formula & space group & system & theory & remark & result & experiment \\
\hline
dimorphite (As4S3) & Pnma & - & r2SCAN+D3(BJ) & - & average volume per atom 26.4 Å³ per atom & volume = 26.28 Å³/atom (diffraction) \\
NbCo$_{3}$NiAg & R3m & under 2 GPa pressure & r2SCAN & - & net magnetization 0.69 μ_B/atom & - \\
InAl$_{2}$P$_{3}$ & Imm2 & keeping the InAl$_{2}$As$_{3}$ lattice & r2SCAN & - & Debye temperature derived from elastic moduli 428.5 K & - \\
Zr$_{2}$I$_{5}$Br & Amm2 & - & rVV10 & - & G$_{H}$ 10.61 GPa; isotropic Young's modulus in the Voigt–Reuss–Hill (VRH) scheme 26.27 GPa; ν$_{H}$ 0.239 & - \\
Cu$_{8}$In$_{2}$Sb & C2/m & - & PBEsol & - & ρ 8.910 g/cm^3; average nearest-neighbour interatomic distance 2.526 angstrom; lattice parameter along the a axis 6.992 angstrom; unit-cell parameter b 13.11 angstrom; unit-cell edge length c 4.557 angstrom; angle between the a and c axes of the conventional cell 129.9 ° & - \\
C6ClI2N3O6 & C2 & - & HSE06+D3(BJ) & doubtful & conduction-band effective mass 4.87 mₑ & - \\
nickel disilicide (NiSi$_{2}$) & Fm$\bar{3}$m & - & PBEsol & - & average volume per atom 13.1 Å³ per atom & volume = 13.17 Å³/atom (diffraction) \\
Rb$_{2}$MgIBr$_{3}$ & Immm & under 3 GPa pressure & PBEsol & - & average volume per atom 32.3 Å³ per atom & - \\
Cu$_{8}$SnGe & P422 & +1% strain along the [110] axis, no transverse cell relaxation & r2SCAN & - & computed band gap 0.00 eV & - \\
IrGe & P6$_{3}$mc & - & r2SCAN & - & formation energy 0.20 eV atom⁻¹ & IrGe (Pnma): formation enthalpy = -0.343 eV per atom (by direct synthesis calorimetry) \\
MoW3S8 & Imm2 & -1% uniaxial strain along [100] & r2SCAN+D3(BJ) & - & computed band gap 1.07 eV & Mo0.25W0.75S2 (alloy, P63/mmc): optical gap = 1.9 eV (1 layer, reflectance contrast at room temperature) \\
Cu$_{3}$AsSe$_{4}$ & P$\bar{4}$3m & - & r2SCAN & - & formation energy -0.19 eV atom⁻¹ & Cu3AsSe4 (I-42m): formation enthalpy = -146.3 kJ/mol (powder, 298 K, EMF) \\